First-principles data

When a (001)-oriented tetragonal ordered Ta0.25Nb0.75Ru surface [P4/mmm] (Nb termination above Ru and Ta) is calculated with r2SCAN, the work function Φ is 4.6 eV.
When a (110)-oriented tetragonal CrRhSnO6 surface [P42nm] (3 O termination above Cr2Rh2Sn2O6) is calculated with r2SCAN, the work function Φ is 6.3 eV.
We ran r2SCAN on a (100)-oriented orthorhombic NbCoB2 surface [Pnma] (half a layer of Co termination above Nb, B, B, B, B, Nb, 2 Co and Nb) and found that its work function Φ is 4.4 eV.
We ran r2SCAN on a (20-1)-oriented monoclinic Sr3Cu2Ga4 surface [C2/m] (half a layer of Sr termination above Cu) and found that its work function Φ is 3.0 eV.
When a (10-10)-oriented trigonal HfAl4C4 surface [P-3m1] (HfAl2C2 termination above Al4C4) is calculated with r2SCAN, the work function Φ is 4.2 eV.
We ran r2SCAN on a (0001)-oriented hexagonal LaRh6Ge4 surface [P-6m2] (LaRh3Ge termination above Rh3Ge3) and found that its work function Φ is 3.7 eV.
We ran r2SCAN on a (001)-oriented orthorhombic Ti3ZnO surface [Cmcm] (Ti termination above O) and found that its work function Φ is 3.6 eV.
We ran r2SCAN on a (111)-oriented γ′-Fe4N surface [Pm-3m] (half a layer of N termination above 4 Fe) and found that its work function Φ is 5.1 eV.
We ran r2SCAN on a (101)-oriented tetragonal Au3SnSb2 surface [I4/mmm] (Sb termination above Au) and found that its work function Φ is 4.7 eV.
When a (101)-oriented tetragonal ScMn4Al8 surface [I4/mmm] (half a layer of Al termination above Al and Mn2Al2) is calculated with r2SCAN, the work function Φ is 4.3 eV.
We ran r2SCAN on the (10-10) surface of C14 HfAl2 [P63/mmc] (ending in half a plane of Al over 2 Al and Hf2Al) and found that its work function Φ is 4.4 eV.
When a (0001)-oriented rhombohedral ordered Sr0.25Ca0.75Al2 surface [R3m] (3 Al termination above Ca, Al, Ca, 3 Al and Ca) is calculated with r2SCAN, the work function Φ is 4.4 eV.
We ran r2SCAN on a (001)-oriented tetragonal GdSnO surface [P4/nmm] (Sn termination above Sn) and found that its work function Φ is 4.4 eV.
When a (10-10)-oriented hexagonal BaAu5 surface [P6/mmm] (Au termination above 2 Au) is calculated with r2SCAN, the work function Φ is 4.8 eV.
When a (01-12)-oriented rhombohedral Y3ScAl8 surface [R3m] (6 Al termination above YSc) is calculated with r2SCAN, the work function Φ is 4.4 eV.
We ran r2SCAN on a (10-10)-oriented hexagonal YbAgSi surface [P-62m] (half a layer of Ag termination above YbAgSi) and found that its work function Φ is 3.9 eV.
When a (100)-oriented tetragonal NdNi2Sn2 surface [P4/nmm] (NdNi2Sn2 termination above NdNi2Sn2) is calculated with r2SCAN, the work function Φ is 4.2 eV.
We ran r2SCAN on a (11-21)-oriented hexagonal Y3Ni2In3 surface [P-62m] (2 Ni termination above 2 Y) and found that its work function Φ is 3.5 eV.
When a (001)-oriented orthorhombic MoCoB surface [Pnma] (Co termination above B) is calculated with r2SCAN, the work function Φ is 4.6 eV.
When the (10-11) surface of Mn2AlC [P63/mmc] (ending in Al over Mn and C) is calculated with r2SCAN, the work function Φ is 4.4 eV.
We ran r2SCAN on the (001) surface of Mn2Sb3Te [Pm] (ending in Sb over Mn) and found that its work function Φ is 4.8 eV.
When a (0001)-oriented hexagonal WRu3 surface [P-6m2] (Ru termination above Ru and W) is calculated with r2SCAN, the work function Φ is 4.8 eV.
When a (10-14)-oriented rhombohedral LaNi2Si surface [R-3m] (Ni termination above LaSi) is calculated with r2SCAN, the work function Φ is 3.2 eV.
When the (0001) surface of Ti [P6/mmm] (ending in Ti over 2 Ti) is calculated with r2SCAN, the work function Φ is 3.4 eV. As measured, Ti (P63/mmc) has a work function of 4.45 eV ((0001) face).
When the (110) surface of Co3CuN [Pm-3m] (ending in 2 Co over CoCuN) is calculated with r2SCAN, the work function Φ is 4.3 eV.
We ran r2SCAN on a (100)-oriented orthorhombic La2PdCu surface [Amm2] (LaCu termination above LaPd) and found that its work function Φ is 3.0 eV.
We ran r2SCAN+rVV10 on a (001)-oriented monoclinic Li(O2)4 surface [P2/m] (2 O termination above 2 O) and found that its work function Φ is 5.1 eV.
When the (101) surface of NpCu4Al8 [I4/mmm] (ending in NpCu2Al2 over Al) is calculated with r2SCAN, the work function Φ is 4.0 eV.
We ran r2SCAN on a (0001)-oriented rhombohedral ordered Hf0.5Zr0.5N surface [R-3m] (half a layer of Hf termination above N) and found that its work function Φ is 4.2 eV.
We ran r2SCAN+rVV10 on a (111)-oriented orthorhombic HgSnSe surface [Cmme] (Hg termination above Sn) and found that its work function Φ is 4.0 eV.
When a (112)-oriented tetragonal MgPd5As surface [P4/mmm] (2 Pd termination above MgPdAs) is calculated with r2SCAN, the work function Φ is 4.7 eV.
When a (110)-oriented tetragonal Fe8Al surface [I4/mmm] (Fe2Al termination above 3 Fe) is calculated with r2SCAN, the work function Φ is 4.8 eV.